[MS2] MgYAuPb in #216, +1% biaxial strain in the (001) plane: volume per atom = 22.9 Å^3/atom
[CHGNet 0.3.0 (machine-learned potential)] WVO₄ in #65 (remark: doubtful: it relaxed to a cell whose proportions differ from the given one's by over 8%): lowest zone-center optical phonon frequency (negative if imaginary) = -40.64 cm^-1
[DFT (PBEsol)] AuTe₂I in #51, -2% biaxial strain in the (001) plane: unit-cell edge length a = 12.14 Å, unit cell dimension b = 3.998 Å, unit-cell edge length c = 4.834 Å, crystal density = 8.193 g cm⁻³, mean nearest-neighbour distance = 2.830 Å, shortest I–neighbor distance in the first coordination shell = 3.252 Å; vs experiment: AuTe2I (Pmma): a = 12.579, b = 4.056, c = 4.741 Å (diffraction, on the paper's own axes)
[DFT (LDA)] RuPtS₄ in #65: density of states within about 0.2 eV of the Fermi energy = 0.897 states/eV per atom